Simulation summary

C38-type manganese aluminum germanide, (110) biaxial strain, ε = -2% | PBEsol+SOC | theoretical band gap 0.00 eV [measured: unstrained MnAlGe (P4/nmm): band gap = 0 eV (metallic, no gap)]